Computed values

wurtzite gallium nitride; PBE0@PBE; calculated direct gap E_g,dir 3.575 eV [measured: band gap 3.45 eV (298 K, direct)]
WMoTe4 (P-6m2), +3% biaxial strain parallel to (0001); r²SCAN; calculated direct gap E_g,dir 0.746 eV
GeSi7 (Amm2), P = 3 GPa; GGA-PBEsol; calculated direct gap E_g,dir 0.462 eV
ScLuAl2O6 (P2_1/c), P = 6 GPa; HSE; calculated direct gap E_g,dir 4.979 eV
Al2ZrO5 (Cmcm), [100]–[001] shear strain: +1.12%; PBE0@PBE; calculated direct gap E_g,dir 7.681 eV
ZrSi5C6 (P3m1); GGA-PBE; calculated direct gap E_g,dir 0.751 eV
In2AlP3 (I-4m2); WC; calculated direct gap E_g,dir 1.031 eV
Al4SeS3 (P3m1), keeping the Ga4SeS3 lattice; PBEsol+D3(BJ); calculated direct gap E_g,dir 2.196 eV
MoS2, sheet, +1.5% uniaxial strain in its plane, at right angles to a shortest lattice vector, other dimensions held; HSE; calculated direct gap E_g,dir 2.053 eV
Sc4AlN5 (I4/mmm), +1% uniaxial strain along [100]; GGA-PBE (remark: doubtful: the gap is so narrow that the bands may be crossed or inverted); calculated direct gap E_g,dir 0.098 eV
Tl3SbS3 (R3m), +6.75% shear strain between [0001] and [1-100]; GW (G0W0@PBEsol); calculated direct gap E_g,dir 1.655 eV
BaCaZr2O6 (P4/mmm), keeping the SrCaZr2O6 lattice; HSE06@PBE; calculated direct gap E_g,dir 5.187 eV
Li2TiMoO6 (R-3); GGA-PBE; calculated direct gap E_g,dir 1.922 eV
Li4SrSe2Br2 (P4/mmm), under uniaxial strain of +1.5% in the [110] direction; GGA-PBEsol; calculated direct gap E_g,dir 2.566 eV
CdSnO2 (P4mm); rev-vdW-DF2; calculated direct gap E_g,dir 1.129 eV
chalcopyrite zinc silicon arsenide (I-42d), -1% biaxial strain parallel to (001); GGA-PBE; calculated direct gap E_g,dir 1.252 eV [measured: unstrained ZnSiAs2 (I-42d): smallest direct gap 2.13 eV (300 K, A transition, electroreflectance)]
K3BaSe2I (P4/mmm); rev-vdW-DF2; calculated direct gap E_g,dir 0.587 eV
zinc-blende ZnS (F-43m); GGA-PBE; calculated direct gap E_g,dir 2.015 eV [measured: band gap 3.6 eV (sphalerite)]
Mo2S3Te (P3m1); rVV10; calculated direct gap E_g,dir 0.748 eV
orthorhombic perovskite barium zirconium sulfide, -4.5% biaxial strain parallel to (010); HSE06@PBE; calculated direct gap E_g,dir 1.542 eV [measured: unstrained BaZrS3 (Pnma): band gap 1.94 eV (powder)]
Ba2ZrTiO6 (P4mm), input geometry with Cm symmetry; GGA-PBE; calculated direct gap E_g,dir 2.386 eV
cadmium germanium phosphide (CdGeP2) (I-42d), keeping the ZnGeP2 lattice; HSE06@PBE; calculated direct gap E_g,dir 2.162 eV [measured: unstrained CdGeP2 (chalcopyrite, I-42d): band gap 1.72 eV (298 K, direct)]
tetragonal SiS2 (I-42d); GW (G0W0@PBE); calculated direct gap E_g,dir 4.164 eV
Sn2SiGeO8 (I-4); HSE06@PBE; calculated direct gap E_g,dir 3.401 eV